DFT results

When PbSrPt2O6 (P-6m2, hexagonal) is calculated with r2SCAN (remark: doubtful), the hole conductivity effective mass (directional harmonic mean) is 2.096 mₑ.
We ran PET-MAD-S 1.6 (machine-learned potential) on ZrMoN2 (R-3m, rhombohedral) and found that its isotropic shear modulus μ (Hill approximation) is 77.08 GPa, its E_VRH is 209.5 GPa, its elastic constant C11 is 358.1 GPa, its elastic constant C12 is 192.3 GPa, its elastic constant C13 is 196.3 GPa and its elastic constant C33 is 346.8 GPa.
When SrZn2N2 (P2/m, monoclinic) (uniaxially strained by +1.6% along [100]) is calculated with LDA, the density of states N(E) averaged over approximately E_F ± 0.2 eV is 0.206 states/eV per atom.
We ran r2SCAN on CuBiF4 (R-3m, rhombohedral) (at p = 2.5 GPa) (remark: doubtful) and found that its hole conductivity effective mass (directional harmonic mean) is 6.201 mₑ.
When HfVS4 (P2_1/m, monoclinic) is calculated with WC, the largest local magnetic moment (spin contribution) is 1.069 μ_B.
Measurements on Ir2P (Fm-3m) find a volume of 14.19 Å³/atom (diffraction). When antifluorite diiridium phosphide is calculated with r2SCAN, the V/N is 14.3 Å³/atom.
We ran TPSS on Be3CS (P3m1) (-1.2% biaxial strain in the (0001) plane) and found that its calculated minimum direct band gap is 2.286 eV.
When GaBAs2 (P-4m2, tetragonal) is calculated with optB88-vdW, the min. optical phonon freq. at Γ (imag. as negative) is 122.6 cm^-1.